{"compound": "Hg2Zn3STe4", "space_group": "R3m", "method": "Stillinger-Weber (force field)", "volume [Å³ per atom]": 28}
{"compound": "Sn2Co", "space_group": "I4/mcm", "system": "+0.8% biaxial strain parallel to (100)", "method": "GGA-PBEsol", "volume [Å³ per atom]": 18, "lab value": "unstrained Sn2Co (I4/mcm): volume 18.42 Å³/atom (diffraction)"}
{"compound": "Li9Mg2GeO3", "space_group": "P-3m1", "method": "GGA-PBEsol", "volume [Å³ per atom]": 14}
{"compound": "Pb2Ta", "space_group": "P6222", "method": "GGA-PBEsol", "volume [Å³ per atom]": 23}
{"compound": "Fe4Co3Ni", "space_group": "I4/mmm", "method": "GGA-PBEsol", "volume [Å³ per atom]": 11}
{"compound": "CuSrSi", "space_group": "P63/mmc", "method": "r²SCAN", "volume [Å³ per atom]": 23}
{"compound": "HgMn2S2Te", "space_group": "Imm2", "method": "MACE-MPA-0 (machine-learned potential)", "remark": "not the ground state", "volume [Å³ per atom]": 27}
{"compound": "Co8Pt", "space_group": "I4/mmm", "method": "r²SCAN", "volume [Å³ per atom]": 11}
{"compound": "C6H9FO4", "space_group": "P212121", "system": "at 6 GPa", "method": "PET-MAD-S 1.6+D3(BJ) (machine-learned potential)", "volume [Å³ per atom]": 7, "lab value": "C6H9FO4 (P212121) at ambient pressure: volume 8.98 Å³/atom (150 K, diffraction)"}
{"compound": "InCaSrN", "space_group": "Cmcm", "method": "SevenNet-l3i5 (machine-learned potential)", "volume [Å³ per atom]": 24}
{"compound": "SnCu2Mn", "space_group": "I4/mmm", "method": "MACE-MPA-0 (machine-learned potential)", "remark": "not the ground state", "volume [Å³ per atom]": 15, "lab value": "SnCu2Mn (Fm-3m): volume 14.72 Å³/atom (diffraction)"}
{"compound": "epsilon-FeSi", "space_group": "P213", "method": "DFT-LDA", "volume [Å³ per atom]": 10}